First-principles data

## Ti₄IrPt (P4/mmm)
MACE-MPA-0 (machine-learned potential) results
volume: 15.6 Å³ per atom

## BiSb₃SeTe₅ (Pm)
PET-OMat-S+D3(BJ) (machine-learned potential) results
volume: 31.4 Å³ per atom

## La₃AlC (Pm3̄m)
PET-OMAD-S (machine-learned potential) results
volume: 27.5 Å³ per atom

## YPb₂ (Cmcm), -0.75% equibiaxial strain in (100)
HSEsol+SOC results
volume: 27.0 Å³ per atom
experiment: unstrained YPb2 (Cmcm): volume 27.77 Å³/atom (diffraction)

## Cd2ZnSeTe2 (I-4m2)
PBEsol+D3 results
volume: 29.0 Å³ per atom

## A15 V₃Sn (Pm3̄n), uniaxially strained by -0.5% along [110]
GGA-PBEsol results
volume: 14.7 Å³ per atom
experiment: unstrained V3Sn (Pm-3n): volume 15.23 Å³/atom (diffraction)

## RuPtAl₂ (P4/mmm)
HSE results
volume: 13.5 Å³ per atom

## Ba₂Sb (Fm3̄m)
GGA-PBEsol results
volume: 44.5 Å³ per atom

## WC-type ZrS (P-6m2)
PET-MAD-S 1.6 (machine-learned potential) results
volume: 18.1 Å³ per atom
experiment: ZrS (P4/nmm): volume 19.88 Å³/atom (diffraction)

## monoclinic NiWO₄, +3% equibiaxial strain in (100)
vdW-DF2 results
remark: not the ground state
volume: 11.8 Å³ per atom
experiment: unstrained NiWO4 (P2/c): volume 10.65 Å³/atom (diffraction)

## Sn₃Si₄C₃ (R3m)
PET-OMat-S (machine-learned potential) results
volume: 18.1 Å³ per atom

## ordered Mg₀.₅Cd₀.₅S (Cm)
HSE results
volume: 24.0 Å³ per atom

## CuInSnSe₄ (I4̄)
r²SCAN results
volume: 27.1 Å³ per atom

## NbF4 (I4/mmm)
LDA results
volume: 12.1 Å³ per atom

## Rb2CaMgSb2 (P-4m2)
LDA results
volume: 34.6 Å³ per atom

## ω-Ti
SG4 results
volume: 16.5 Å³ per atom
experiment: Ti (P63/mmc): volume 17.64 Å³/atom (diffraction)